Simulation summary

hexagonal FeSb (iron monoantimonide) (P6_3/mmc), spins alternating (10-10) planes; GGA-PBE; theoretical bandgap energy: 0.00 eV
monoclinic In2Sc3Al3N8 (Pm); PET-OMat-S (machine-learned potential); formation energy per atom: -1.11 eV atom⁻¹
tetragonal Mg2SnTiO6 (P4/mmm); MACE-MPA-0 (machine-learned potential) (remark: without LO-TO splitting); maximum zone-center phonon frequency (no LO-TO splitting): 843 cm⁻¹
rhombohedral IrCo2Ni (R-3m), on the lattice of FeCo2Ni; GGA-PBE; average Fermi velocity: 2.874 10⁵ m/s; spin polarization P close to the Fermi level: -27.47 %; maximum spin magnetic moment on a single atom: 1.545 Bohr magnetons; unscreened plasma energy averaged over polarisation directions: 6.519 eV; ab-plane unscreened plasma frequency: 6.877 eV; c-axis Drude plasma frequency: 5.738 eV
LiIrGa2 (Fm-3m), -1.5% biaxial strain in the (001) plane; rSCAN; electronic DOS in a window of about ±0.2 eV centered on the Fermi energy: 0.355 states/eV per atom; average Fermi velocity: 8.664 10⁵ m/s
hexagonal SnGe (P6_3/mmc); GGA-PBE; theoretical density: 6.322 g/cc; average nearest-neighbor distance: 2.930 Å; lattice constant a: 4.101 Å; c-axis lattice parameter: 6.903 Å; shortest interatomic distance involving Sn: 2.930 Å
Sr2LaTaO6 (Pmm2), at 2 GPa; GGA-PBEsol; mean atomic volume: 16.5 Å³ per atom
monoclinic Pb2Hg2Se3Te (Pm); MACE-MPA-0 (machine-learned potential); isotropic shear modulus μ (Hill approximation): 9.98 GPa; Hill Young's modulus EH: 26.84 GPa
trigonal WTaSe4 (P-3m1), on the lattice of WTaS4; rVV10; electronic DOS in a window of about ±0.4 eV centered on the Fermi energy: 0.377 states/eV per atom; isotropic shear modulus μ (Hill approximation): 49.13 GPa; Hill Young's modulus EH: 127.2 GPa; elastic stiffness constant C11: 219.2 GPa; elastic stiffness constant C12: 73.19 GPa; elastic stiffness constant C13: 48.63 GPa
rhombohedral YZnPO (R-3m); GGA-PBEsol; mean atomic volume: 16.0 Å³ per atom
hexagonal Mn3Ni3AsP2 (P-6), +2.4% biaxial strain in the (0001) plane; rev-vdW-DF2; net spin moment: 0.75 μ_B/atom
Ga5AlN6 (R3), +1% uniaxial strain along [0001], other dimensions held; r2SCAN+D3(BJ); me*: 0.21 m0
trigonal TiS2 (titanium disulfide) (P-3m1); r2SCAN+rVV10; theoretical bandgap energy: 0.00 eV; vs measured: band gap 0.3 eV (give or take 0.1, an indirect gap, at an unstated temperature, by angle-resolved photoemission, on a nearly stoichiometric sample)
monoclinic WMoTe4 (Cc); rev-vdW-DF2; direction-averaged hole mass mh (harmonic mean): 1.442 m0
hexagonal Zr2Mo2C3Si (P6_3mc), +1.5% uniaxial strain along [1-100], other dimensions held; PET-MAD-S 1.6 (machine-learned potential); elastic strain energy: 3.113 meV atom⁻¹; tension-positive uniaxial stress: 5.086 GPa
monoclinic Sc3BAlN5 (Cm); GGA-PBEsol; shear sound speed (polycrystalline): 4.931 km s⁻¹; θD from elastic constants: 751.3 K